Computed values

When Pd7SnPb7 (Pm) is calculated with PET-MAD-S 1.6 (machine-learned potential), the compression modulus is 78 GPa.
We ran LDA (VWN) on the (110) facet of Ir8Ni (I4/mmm, no. 139) (film 11.4 angstroms in thickness) and found that its calculated band gap E_g is 0.00 eV.
We ran LDA on SrPb2O2Cl2 (C2/m, no. 12) and found that its average electron effective mass is 0.55 m₀.
When SnCd3Se4 (I-42m, no. 121) is calculated with SCAN (remark: doubtful: it includes the strain energy of another functional's geometry), the E_f is -0.52 eV atom⁻¹.
We ran r²SCAN on CsAg3Se2 (C2/m, no. 12) and found that its E_f is -0.54 eV atom⁻¹.
When W2RuIr (C2/m, no. 12) is calculated with r²SCAN, the E_f is -0.10 eV atom⁻¹.
When a neutral Cs vacancy in vacancy-ordered double perovskite Cs2TeBr6 (Fm-3m) (36-atom cell, from the pure elements) is calculated with SevenNet-0 (machine-learned potential) (remark: doubtful: the cell's symmetry or starting geometry may have kept it from a lower structure), the formation enthalpy is 3.72 eV.
When the (110) surface of C54 TiGe2 (Fddd) (4.3 Å film) is calculated with r²SCAN, the density of states within about 0.2 eV of the Fermi energy is 0.440 states/eV per atom.
We ran HSE on Y6SbTe3S2 (C2/m, no. 12) (remark: doubtful: it includes the strain energy of another functional's geometry) and found that its E_f is -1.74 eV atom⁻¹.
We ran PET-MAD-S 1.6 (machine-learned potential) on Ba2SnPb3Te6 (Cm) and found that its polycrystalline transverse sound velocity is 1.756 km s⁻¹ and its Debye characteristic temperature from elastic data is 174.0 K.
We ran PET-MAD-S 1.6 (machine-learned potential) on Y4Pt6ZnPdCd4 (Cm) and found that its volume is 20.1 Å³/atom.
When BaCoF6 (R-3m) is calculated with GGA-PBEsol, the magnetic moment is 0.12 μB per atom.
We ran HSE on the v_Sc^{0} defect in Sr3Sc2Cu2O5Se2 (I4/mmm, no. 139) (simulation box of 28 atoms) (remark: doubtful: the moment doesn't fit the electron count, so bands are partly filled on this k-mesh) and found that its calculated maximum gap around the Fermi energy is 2.668 eV, its calculated E_gap (HOMO-LUMO) is 0.000 eV, its total magnetization of the cell is 1.5 Bohr magnetons and its maximum atom-resolved spin moment is 0.513 Bohr magnetons. As measured, undoped Sr3Sc2Cu2O5Se2 (I4/mmm) has a band gap of 2.9 eV.
We ran r²SCAN on Ru substituting for Co (site 2 of 2) in Hf3Zr3Co4Si6 (Amm2) (1 in 12) and found that its substitution energy is -0.28 eV.
We ran OFR2 on Au substituting for Pd in Sc3Pd2Al3Si (P31m) (1 in 12) and found that its density of states within about 0.4 eV of the Fermi energy is 0.477 states/eV per atom.
We ran HSE on the (100) facet of YCoSi (P4/nmm, no. 129) (film 3.9 angstroms in thickness) and found that its density of states within about 0.2 eV of the Fermi energy is 0.621 states/eV per atom.